First-principles data

In2BC2 (I4/mmm); HSE06; bulk modulus: 120 GPa
ordered Si0.5Ge0.5 (C2/c); HSEsol; computed band gap: 0.98 eV [experiment: Si0.5Ge0.5 (alloy, amorphous): optical gap 1.43 eV (film, hydrogenated a-Si,Ge:H, about 50 at.% Ge, magnetron sputtered, Tauc plot)]
ordered Mg0.4Zn0.6S0.6Te0.4 (R3m), ε_[1-100] = +1%, uniaxial; HSE06 (remark: without LO-TO splitting); highest zone-center phonon frequency: 365 cm⁻¹
Y2Ir2In (Immm), (100)-plane biaxial strain: -3%; GGA-PBEsol; volume: 20.3 Å³ per atom
Ge3TeSe8 (R-3m); LDA; density of states within about 0.4 eV of the Fermi level: 0.322 states/eV per atom
W3Al2Si4 (C2); GGA-PBEsol; lowest optical phonon at the zone centre (negative if imaginary): 113.9 cm⁻¹; electron-phonon coupling constant λ: 0.351; electrons' mean free path at 300 K: 5.673 nm
MgIn2SiO6 (R-3); SevenNet-l3i5+D3(BJ) (machine-learned potential); bulk modulus: 142 GPa
YTaAl (P4/nmm); MACE-MPA-0 (machine-learned potential) (remark: without LO-TO splitting); highest zone-center phonon frequency: 217 cm⁻¹
YScAl2N4 (P2/m); r²SCAN; hole mass (harmonic mean over directions): 0.472 m_e
3R-gallium monoselenide, +2% axial strain along [1-100] at fixed cross-section; SevenNet-l3i5+D3(BJ) (machine-learned potential); energy relative to the unstrained cell: 2.479 meV/atom; uniaxial stress, positive in tension: 1.581 GPa
Sc2HfAlN (P4/mmm); HSE06; computed band gap: 0.00 eV
TiNbAl (P63/mmc); MACE-MPA-0 (machine-learned potential); elastic constant C44: 60.96 GPa; Poisson's ratio (Hill average): 0.304; longitudinal speed of sound in a polycrystal: 6.887 km/s; transverse speed of sound in a polycrystal: 3.656 km/s; elastic Debye temperature: 474.9 K
SrLaAsS (R3m), +1.8% shear strain between [11-20] and [0001]; r²SCAN; lowest optical phonon at the zone centre (negative if imaginary): 92.97 cm⁻¹; mean electronic relative permittivity: 7.526; long-wavelength refractive index (mean over directions): 2.743
Li2ZnGeS4 (I-42m); HSE06; volume: 19.8 Å³ per atom [experiment: Li2ZnGeS4 (Pc): volume 19.84 Å³/atom (296 K, diffraction)]
ordered Sc0.8Al0.2N (I4/m); PET-OMAD-S (machine-learned potential); formation energy: -1.88 eV per atom
ordered HgSe0.5S0.5 (P1); r²SCAN (remark: doubtful: it includes the strain energy of another functional's geometry); energy of mixing from HgSe and HgS in the P3221 structure: 4.865 meV/atom